Simulation summary

compound; space group; system; functional; remark; result; experimental value
Re3B; Cmcm; -; BLYP; -; "a 2.932 Å; cell length b 9.513 Å; c 7.463 Å"; a = 2.89, b = 9.313, c = 7.258 Å (diffraction, on the paper's own axes)
rubidium chlorate; R3m, No. 160; -; BLYP; "it relaxed far from the starting structure; without LO-TO splitting"; top zone-centre optical mode 848 cm⁻¹; -
monoclinic copper germanium sulfide; -; -; r²SCAN0; -; calculated smallest direct gap 2.36 eV; band gap 1.59 eV (exciton photoluminescence)
alpha-molybdenum disilicide; -; -; vdW-DF2; -; ΔH_f -0.04 eV atom⁻¹; formation enthalpy -132 kJ/mol (298 K, Knudsen effusion)
zirconium tin carbide MAX phase; P6_3/mmc, No. 194; -; vdW-DF-cx; -; bulk elastic modulus 141 GPa; -
NaAlGe; P4/nmm; -; AM05; -; "longitudinal sound speed c_l 4.59 km s⁻¹; shear sound velocity 2.65 km s⁻¹; T_D 316 K"; -
copper iron selenide; P-42m, No. 111; -; optB86b-vdW; -; spin moment at the Fe site 2.67 Bohr magnetons; -
barium manganese fluoride; Cmc2_1, No. 36; -; r²SCAN+U, Reuss's bound, as under hydrostatic pressure; -; bulk elastic modulus 54 GPa; -
sursassite (Al3H3Mn2O14Si3); -; -; r²SCAN0; -; "elastic stiffness constant C33 298 GPa; elastic stiffness constant C44 72.6 GPa; elastic stiffness constant C66 97.9 GPa"; -
CsGeI3; R3m; on the r2SCAN+rVV10 structure; HSE06; -; calculated energy band gap 1.09 eV; band gap 1.6 eV
zinc aluminate spinel; Fd-3m, No. 227; -; LAK; without LO-TO splitting; top zone-centre optical mode 788 cm⁻¹; highest zone-centre phonon 758 cm⁻¹ (single crystal, Raman)
thallium cadmium sulfate; P2_13, No. 198; -; optB88-vdW; -; cell volume per atom 14.7 Å3/atom; volume 14.89 Å³/atom (295 K, diffraction)
BaCuTeF; P4/nmm; -; HSE06; -; cell volume per atom 23.3 Å3/atom; -
barium nickel tantalate; P-3m1, No. 164; -; r²SCAN+U; -; "a 5.764 Å; c 7.091 Å"; a = 5.755, c = 7.075 Å (diffraction)
rock salt sodium chloride; -; -; optB88-vdW; -; "elastic stiffness constant C33 60.2 GPa; elastic stiffness constant C44 13.0 GPa; elastic stiffness constant C66 13.0 GPa"; C44 13.31 GPa (4.2 K), C66 12.8 GPa (single crystal)
sodium triborate; P2_1/c, No. 14; -; MS2; -; cell volume per atom 11.1 Å3/atom; volume 11.12 Å³/atom (diffraction)